ordered W0.5Mo0.5O3 [P21/m] / PET-MAD-S 1.6 (machine-learned potential) / bulk modulus 114 GPa
strontium indium tantalum oxide Sr2InTaO6 [I4/m] / LAK / effective mass of electrons 0.68 m₀
hexagonal BaCl2, -0.5% uniaxial strain along [11-20] / HSE06@PBE / calculated bandgap energy 5.8 eV
ordered Si0.5Ge0.5 [P1], at 10 GPa / PBE / calculated bandgap energy 0.0 eV [lab value: Si0.5Ge0.5 (alloy, amorphous): optical gap 1.45 eV (film, hydrogenated a-Si,Ge:H, about 50 at.% Ge, glow discharge, Tauc plot)]
ordered Mg0.5Zn0.5O [P4/mmm] / LDA / lowest zone-center optical phonon frequency (negative if imaginary) 188.3 cm⁻¹ / average ε∞ 4.201
InAlAsSb [Pmm2], +0.75% biaxial strain in the (100) plane / PBE / lattice constant a 4.332 Å / length of lattice vector b 4.434 Å / lattice parameter c 6.238 Å / ρ 4.691 g/cm3 / average nearest-neighbor distance 2.625 Å / minimum distance from Sb to its nearest neighbors 2.693 Å
TiTaC2 [R3m], +2% biaxial strain in the (0001) plane / PBE / out-of-plane strain normal to (0001) -1.898 %
niobium molybdenum nitride NbMoN2 [Pmm2], -2.4% biaxial strain in the (001) plane / PBE / DOS within ~0.2 eV of EF 0.384 states/eV per atom / total energy per atom referenced to zero strain 30.08 meV/atom / avg. in-plane stress (+ = tension) -19.70 GPa
Si4C3Ge [Pm], +1% biaxial strain in the (001) plane / LDA / DOS within ~0.2 eV of EF 0.122 states/eV per atom
β-tridymite SiO2, +0.8% uniaxial strain along [0001] / Vashishta (force field) (remark: without LO-TO splitting) / highest Γ-point phonon frequency 560 cm⁻¹ [lab value: unstrained SiO2 (P42/mnm): highest zone-centre phonon 966.2 cm⁻¹ (Raman)]
ordered Sn0.5Ge0.5 [Cm], +1% biaxial strain in the (001) plane, other dimensions held / PBE / DOS within ~0.2 eV of EF 0.445 states/eV per atom / total energy per atom referenced to zero strain 1.771 meV/atom / avg. in-plane stress (+ = tension) 1.289 GPa
SbAl2PAs2 [Cm] / PBE+D3 / enthalpy of formation -0.2 eV/atom